Computed values

| Compound | Space group | experiment | Functional | Volume [Å³ per atom] |
|---|---|---|---|---|
| zircon-type NdVO₄ | - | volume 14.39 Å³/atom (diffraction) | HSE06+D3 | 14.2 |
| Cs | Fm-3m | Cs (Im-3m): volume 111.66 Å³/atom (78 K, diffraction) | optB86b-vdW | 105.7 |
| KYbSiS₄ | P2₁ | volume 24.10 Å³/atom (298 K, diffraction) | BLYP | 27.5 |
| Li₂GeO₃ | Cmc2₁ | volume 10.66 Å³/atom (diffraction) | r2SCANh | 10.5 |